## MgZr$_{2}$, (10$\bar{1}$1)-cut slab, thickness ≈ 14 Å, Ca substituted for the outermost Mg
GGA-PBEsol results
average nearest-neighbour interatomic distance: 3.005 Å
vertical height h between the lowest and highest atoms: 12.10 Å
minimum distance d$_{min}$ from a substitution site to any atom in the rest of the slab: 3.397 Å

## Pb2Sn2SeTe3 (space group C2/m), (010) surface, 4.4 Å film
HISS results
remark: doubtful: it includes the strain energy of another functional's geometry
γ$_{surf}$: 0.16 J/m^2

## Cr$_{4}$FeNb$_{5}$(110) (space group P4/mmm, no. 123), film thickness 8.6 Å
HSE results
density of states N(E) averaged over approximately E$_{F}$ ± 0.2 eV: 0.602 states/eV per atom
spin polarisation near the Fermi level: -27.96 %
largest single-site spin moment (m$_{max}$): 3.376 μ_B

## wolframite InTaO4 (space group P2/c), La substituting for Ta, 1 in 4
HSE results
net spin magnetization integrated over the cell: 2 μ_B

## Ag$_{2}$BeSe$_{4}$Sn(100) (space group I$\bar{4}$, no. 82), film thickness 8.8 Å
HSE results
computed smallest valence-to-conduction band gap at the same k-point: 1.767 eV

## HgS$_{4}$Se$_{2}$Zn$_{5}$ (space group P1, no. 1), Cd$_{Zn}$ (site 1 of 5), site fraction 1/10
GGA-PBEsol results
length of lattice vector a: 3.915 Å
lattice parameter b: 6.477 Å
unit-cell edge length c: 10.43 Å
mean dopant-site bond length (CN = 4): 2.520 Å
per-atom volume change ΔV/V$_{0}$: 2.195 %

## SSeW (space group Pnnm, no. 58), two-dimensional crystal, layer number N = 1
HSE06+D3 results
computed E$_{g}$: 2.31 eV
experimental value: SSeW (P3m1): optical gap = 1.9 eV (film, 1 layer, 0 K, photoluminescence)

## KRhTe2 (space group R3m), Mn substituting for Rh, 1 in 7
r²SCAN results
net spin magnetization integrated over the cell: 4 μ_B
largest single-site spin moment (m$_{max}$): 4.204 μ_B

## Sr3BeN2O (space group P4/mmm), (110) surface, 7.9 Å film
HSE results
computed smallest valence-to-conduction band gap at the same k-point: 1.764 eV

## Ga5PAs2Sb2 (space group I-4m2), (100) surface, 6.2 Å film
r²SCAN results
valence band maximum below the vacuum level: 4.88 eV

## CuMo$_{2}$Ni$_{2}$Pt$_{6}$W (space group Cmmm, no. 65)
MACE-MPA-0 (machine-learned potential) results
bulk modulus B: 226 GPa

## As$_{3}$La$_{8}$NP$_{3}$ (space group R$\bar{3}$m, no. 166), neutral As$_{P}$, 30-atom simulation cell
r2SCAN+SOC results
density of states N(E) averaged over approximately E$_{F}$ ± 0.4 eV: 0.547 states/eV per atom

## Ni$_{2}$P$_{3}$Zr$_{2}$ (space group P$\bar{1}$, no. 2), Fe$_{Ni}$ (site 1 of 2), site fraction 1/8
MACE-MPA-0 (machine-learned potential) results
substitution energy E$_{sub}$: 0.27 eV

## Hf$_{3}$Se$_{10}$Zr$_{2}$ (space group C2/m, no. 12), two-dimensional crystal, 2-layer slab
HSE06+D3 results
computed smallest valence-to-conduction band gap at the same k-point: 1.190 eV

## AlFeRu$_{2}$ (space group R$\bar{3}$m, no. 166), Hf$_{Fe}$, site fraction 1/8
PBEsol+DMFT results
largest persistent d-electron local moment in the paramagnet: 2.527 μ_B
largest instantaneous d-electron local moment: 2.773 μ_B

## AuCl$_{2}$IRb$_{4}$ (space group P2/m, no. 10), neutral V$_{I}$, 32-atom simulation cell
GGA-PBEsol results
net spin magnetization integrated over the cell: 1 μ_B
largest single-site spin moment (m$_{max}$): 0.018 μ_B

## CdZr(101) (space group P4/nmm, no. 129), film thickness 8.7 Å
r2SCAN+SOC results
γ$_{surf}$: 1.41 J/m^2

## Cd2ZnTe3 (space group Cc)
bond-order (force field) results
atomic volume: 31.7 Å³ per atom

## Al$_{3}$Cu$_{3}$Ni$_{2}$(10$\bar{1}$0) (space group P$\bar{6}$2m, no. 189), film thickness 5.6 Å
HSEsol results
density of states N(E) averaged over approximately E$_{F}$ ± 0.2 eV: 0.404 states/eV per atom

## PdCo3SiGe3 (space group Cm), (010) surface, 5.4 Å film
GGA-PBEsol results
remark: doubtful: the cell's symmetry or starting geometry may have kept it from a lower structure
γ$_{surf}$: 1.58 J/m^2

## Ca2SiTeSe3 (space group Amm2)
GGA-PBEsol results
density: 4.071 g/cm³
average nearest-neighbour interatomic distance: 2.658 Å
length of lattice vector a: 3.868 Å
lattice parameter b: 12.00 Å
unit-cell edge length c: 8.311 Å
mean nearest-neighbour (NN) separation for selenium: 2.535 Å

## Ti3MoC4 (space group I4/mmm)
HSE results
density of states N(E) averaged over approximately E$_{F}$ ± 0.2 eV: 0.231 states/eV per atom

## AgBa$_{2}$Ga$_{3}$ (space group Fmmm, no. 69), Rb$_{Ba}$ (next to 2 Ag and 10 Ga), site fraction 1/8
r²SCAN results
length of lattice vector a: 9.072 Å
lattice parameter b: 9.945 Å
unit-cell edge length c: 15.66 Å
mean dopant-site bond length (CN = 12): 3.635 Å
per-atom volume change ΔV/V$_{0}$: 0.656 %

## Mn$_{4}$Se$_{8}$TiZr (space group P$\bar{1}$, no. 2)
MS-PBEl results
net magnetization: 1.43 Bohr magnetons per atom

## Ti5In2Bi (space group I4/mmm), (100) surface, 4.2 Å film
r2SCAN+rVV10 results
γ$_{surf}$: 1.53 J/m^2

## Al$_{8}$MoPt$_{4}$TaTi$_{2}$ (space group Fmm2, no. 42)
r²SCAN results
formation energy from the elements: -0.50 eV/atom

## KRbSe$_{5}$ (space group Cm, no. 8), neutral V$_{Rb}$, 28-atom simulation cell
r²SCAN results
mean outward NN displacement Δr around the defect: -0.015 Å
maximum host-atom displacement: 0.404 Å

## Cr$_{3}$Si$_{4}$(110) (space group I4/mmm, no. 139), film thickness 10.7 Å
DFT-LDA results
density of states N(E) averaged over approximately E$_{F}$ ± 0.2 eV: 0.551 states/eV per atom

## gallium selenide (space group P$\bar{6}$m2, no. 187), C$_{Se}$ (site 1 of 2), site fraction 1/16
MACE-MPA-0+D3(BJ) (machine-learned potential) results
substitution energy E$_{sub}$: 4.18 eV

## Ba$_{2}$CI$_{2}$N$_{2}$ (space group C2/m, no. 12), neutral V$_{Ba}$, relative to the pure elements, supercell of 28 atoms
GGA-PBEsol results
E$_{form}$: 7.03 eV

## Mn$_{2}$Pd$_{7}$Sn$_{3}$ (space group I4/mmm, no. 139), neutral V$_{Pd}$ (next to 8 Pd and 6 Sn), 24-atom simulation cell
HSE results
density of states N(E) averaged over approximately E$_{F}$ ± 0.4 eV: 0.323 states/eV per atom
spin polarisation near the Fermi level: -2.01 %
net spin magnetization integrated over the cell: 18.34 μ_B
largest single-site spin moment (m$_{max}$): 4.491 μ_B

## Ag$_{3}$Mg$_{4}$Pd$_{2}$ (space group P$\bar{3}$m1, no. 164), Cd$_{Mg}$ (next to 7 Ag, 4 Mg and 3 Pd), site fraction 1/16
r²SCAN results
substitution energy E$_{sub}$: 0.29 eV